Computed values

| crystal | space group | case | functional | remark | result | lab value |
|---|---|---|---|---|---|---|
| orthorhombic OSW | Cmmm | +2% uniaxial strain along [100], other dimensions held | LAK | - | DOS near EF (about ±0.2 eV) 0.324 states/eV per atom | - |
| tetragonal iron telluride | - | - | r2SCAN+rVV10 | - | magnetic moment per atom 1.26 μB/atom | - |
| cubic AlIn3P4 | P-43m | - | r2SCANh | - | theoretical energy band gap 2.07 eV | AlIn3P4 (alloy, P63mc): band gap 2.05 eV (nanostructure, 300 K, cathodoluminescence) |
| monoclinic HfO6RuSr2 | C2/m | - | MACE-MPA-0 (machine-learned potential) | - | Hill shear modulus 53.54 GPa; E_Hill 144.2 GPa; Voigt-Reuss-Hill Poisson ratio ν_VRH 0.347; isotropic aggregate VP 5.755 km s⁻¹; aggregate shear-wave velocity VS 2.787 km s⁻¹; Debye temperature ΘD from the average sound velocity 393.9 K | - |
| hexagonal chromium phosphide (CrP) | P-6m2 | - | DFT (PBE) | - | mean atomic volume 12.3 Å3/atom | CrP (Pnma): volume 12.47 Å³/atom (diffraction) |
| W3Ag | Pm-3m | - | DFT (PBE) | - | cell parameter a 4.011 angstrom; density ρ 16.96 g cm⁻³; mean nearest-neighbour distance 2.837 angstrom | - |
| MnIn2TiO6 | P-6m2 | -2% uniaxial strain along [11-20] | DFT-LDA | - | magnetic moment per atom 0.35 μB/atom | - |
| rhombohedral As2PbSn | R3m | - | PET-OMat-S+D3(BJ) (machine-learned potential) | without LO-TO splitting | ω_max(Γ) 238 cm-1 | - |